{"compound": "scheelite-type lutetium vanadate", "space_group": "I4₁/a", "method": "PBEsol", "average volume per atom [Å3/atom]": 11.2, "observed": "LuVO4 (I41/amd): volume 12.80 Å³/atom (298 K, diffraction)"}
{"compound": "cubic WMo", "space_group": "Fd3̄m", "method": "PBEsol", "average volume per atom [Å3/atom]": 15.5}
{"compound": "orthorhombic Zn₃In", "space_group": "Cmcm", "method": "r2SCAN", "average volume per atom [Å3/atom]": 17.6}
{"compound": "monoclinic TiCuAu₈", "space_group": "C2/m", "method": "r2SCAN", "average volume per atom [Å3/atom]": 16.8}
{"compound": "orthorhombic WMoGe₂Si₂", "space_group": "Amm2", "method": "PET-OMAD-S (machine-learned potential)", "average volume per atom [Å3/atom]": 14.1}
{"compound": "Sr6Al3GaAs8", "space_group": "P1", "method": "PBEsol", "average volume per atom [Å3/atom]": 26.4}
{"compound": "monoclinic VNbO₄", "space_group": "P2/c", "method": "MACE-MPA-0 (machine-learned potential)", "average volume per atom [Å3/atom]": 11.5}
{"compound": "TiVO4", "space_group": "Pmma", "method": "r²SCAN+D3(BJ)-ATM", "average volume per atom [Å3/atom]": 11.1}
{"compound": "monoclinic CsKCdPbO₄", "space_group": "P2/m", "method": "r2SCAN", "average volume per atom [Å3/atom]": 17.1}
{"compound": "Ca2Mg3Zn", "space_group": "P63/mmc", "method": "MACE-MPA-0 (machine-learned potential)", "average volume per atom [Å3/atom]": 26.1}
{"compound": "HfPd5In4", "space_group": "P4/mmm", "method": "PBEsol", "average volume per atom [Å3/atom]": 17.4}
{"compound": "CoPtSe4", "space_group": "P2/m", "method": "rVV10", "average volume per atom [Å3/atom]": 20.2}